Calculated properties

Compound; Space group; Theory; Remark; Result; experiment
wurtzite GaN; P63mc; optB88-vdW; -; heat of formation -0.58 eV atom⁻¹; formation enthalpy = -130 kJ/mol (a quantity whose measured values have been debated)
Bi2Fe4O9; Pbam; r2SCAN+D3; D3 may have made this false; "length of lattice vector a 7.958 Å; b-axis lattice constant 8.421 Å; length of lattice vector c 5.988 Å"; a = 7.94, b = 8.44, c = 6.01 Å (diffraction, on the paper's own axes)